DFT results

Calculations on spinel cobalt(II) chromite with MS2 yield a Co spin magnetic moment m_s of 2.36 μB and a Cr spin magnetic moment m_s of 2.37 μB.
Calculations on CoCO3 (cobaltous carbonate) in R-3c, rhombohedral with PBEsol yield a Co spin magnetic moment m_s of 2.42 μB.
With MS2, we obtain for Heusler Co2TiAl in Fm-3m a Co spin magnetic moment m_s of 1.05 μB. Experiment gives Co2TiAl (Fm-3m) an ordered moment of 0.35 μB (for Co).
Calculations on intermetallic Co2TiGa in Fm-3m, cubic with optB86b-vdW yield a Co spin magnetic moment m_s of 0.60 μB.
With PBEsol, we obtain for Co3S4 (cobalt(II,III) sulfide) in Fd-3m, cubic a Co spin magnetic moment m_s of 0.00 μB.